## ZrWHf2N4 in P-3m1
PET-OMat-S (machine-learned potential) results
enthalpy of formation: -1.09 eV per atom

## rock-salt InN in Fm-3m, no. 225, -1.6% [001] uniaxial strain
GGA-PBEsol results
remark: without LO-TO splitting
highest phonon wavenumber at q = 0 (without LO–TO splitting): 341 cm^-1
experiment: InN (F-43m): highest zone-centre phonon = 457 cm⁻¹ (film, Raman scattering)

## In2AlP3 in P3m1, no. 156
RPBE results
remark: doubtful: it includes the strain energy of another functional's geometry
enthalpy of formation: -0.34 eV per atom

## TaAs in P-6m2, no. 187
GGA-PBE results
D(E) averaged from about 0.2 eV below to about 0.2 eV above EF: 0.149 states/eV per atom

## InGaSe2 in P-6m2, no. 187
PET-OMAD-S+D3(BJ) (machine-learned potential) results
elastic constant C44: 10.29 GPa
ν (Hill average): 0.287

## cubic Laves phase MgZn2, -3% biaxial strain parallel to (001)
GGA-PBEsol results
atomic volume: 15.4 Å^3/atom
experiment: unstrained MgZn2 (P63/mmc): volume = 16.23 Å³/atom (diffraction)

## SiWO5 in I4mm, no. 107
MACE-MPA-0 (machine-learned potential) results
remark: without LO-TO splitting
highest phonon wavenumber at q = 0 (without LO–TO splitting): 1000 cm^-1

## HfZr2TiO8 in Cm, no. 8, -2.4% [100] uniaxial strain
r2SCAN meta-GGA results
maximum first-shell Ti–neighbour separation r_max: 2.027 Å
⟨ε⊥⟩: 0.827 %

## ZnHgSeTe in R3m, -1.5% biaxial strain in the (10-10) plane
GGA-PBEsol results
energy difference ΔE with respect to the unstrained lattice: 2.966 meV atom⁻¹
mean biaxial stress (tension positive): -1.112 GPa

## In4Te2SeS, sheet, -1.5% uniaxial strain along a shortest lattice vector
HSE06@PBE results
remark: doubtful
EA: 4.03 eV

## PbNaAgSnSe4 in C2, at 2 GPa
GGA-PBEsol results
calculated band gap Eg: 0.71 eV

## Rh6PbGe in P-6m2, -1.2% biaxial strain in the (0001) plane
GGA-PBE results
unit-cell parameter a: 5.561 Å
c: 4.496 Å
mass density: 12.38 g/cc
mean nearest-neighbour distance: 2.727 Å
shortest Rh nearest-neighbour distance: 2.678 Å
maximum first-shell Rh–neighbour separation r_max: 2.883 Å

## C40 TaGe2
DFT-LDA results
remark: doubtful: it includes the strain energy of another functional's geometry
total energy with respect to the MoSi2 structure type: -50.87 meV atom⁻¹

## rock-salt SrTe in Fm-3m, +1.2% uniaxial strain along [001]
PBE+D3(BJ) results
calculated Eg^dir: 2.545 eV
experiment: unstrained SrTe (Fm-3m): smallest direct gap = 3.6 eV (optical spectroscopy)

## CdBr2, sheet, on the lattice of CdCl2
HSE06@PBE results
calculated band gap Eg: 4.42 eV

## Cs2TiF6 in P-3m1
PET-MAD-S 1.6 (machine-learned potential) results
atomic volume: 18.2 Å^3/atom
experiment: volume = 18.59 Å³/atom (295 K, diffraction)